First-principles data

| formula | symmetry | system | method | remark | result | measured |
|---|---|---|---|---|---|---|
| Br₃Cs₂I₂In₃ | No. 12 | - | HSE06 | - | enthalpy of formation -1.13 eV per atom | - |
| Ti2In3 | Fdd2 | - | PBEsol | - | near-Fermi-level density of states (DOS, window half-width ≈ 0.2 eV) 0.633 states/eV per atom | - |
| AgCo₃Cu₂In₂ | No. 160 | - | r2SCAN+rVV10 | - | magnetic moment 0.63 μB/atom | - |
| MoRh₃Ti₄ | No. 123 | - | r2SCAN-L | - | V/N 15.1 Å³ per atom | - |
| IrMoScTa | No. 216 | - | PET-OMat-S (machine-learned potential) | - | longitudinal sound velocity vl (polycrystalline) 4.885 km/s; transverse sound velocity vt of the polycrystalline aggregate 2.530 km/s; ΘD (elastic) 329.8 K | - |
| CuPd₂Zr | No. 139 | -1.5% (110) biaxial strain | EAM (force field) | doubtful: it relaxed to a cell whose proportions differ from the given one's by over 8% | energy difference ΔE with respect to the unstrained lattice 5.632 meV atom⁻¹; average in-plane stress (tensile positive) -3.767 GPa | - |
| RuAuF6 | P-31c | - | PBEsol+DMFT | - | max. long-lived d moment (PM state) 2.726 μB; highest instantaneous on-site magnetic moment of the d electrons 2.916 μB | - |
| AgCdRbS₂ | No. 13 | - | LDA | - | electron band mass 0.31 mₑ | - |
| MgPb₃Se₆Sn₂ | No. 156 | - | vdW-DF2 | - | V/N 30.5 Å³ per atom | - |
| åkermanite (Ca₂MgO₇Si₂) | - | - | PBEsol | - | lattice parameter a 7.824 angstrom; unit cell dimension c 4.982 angstrom; density 2.969 g cm⁻³; average nearest-neighbor distance ⟨dNN⟩ 1.779 angstrom | a = 7.843, c = 5.01 Å (akermanite (melilite type)), density = 2.944 g/cm³ (akermanite, X-ray) |
| MnNi₃S₄ | No. 215 | - | LAK | - | near-Fermi-level density of states (DOS, window half-width ≈ 0.2 eV) 0.546 states/eV per atom | - |
| δ-AuSn | No. 194 | +1% (0001) biaxial strain | r2SCAN | - | V/N 23.3 Å³ per atom | unstrained AuSn (P63/mmc): volume = 22.35 Å³/atom (diffraction) |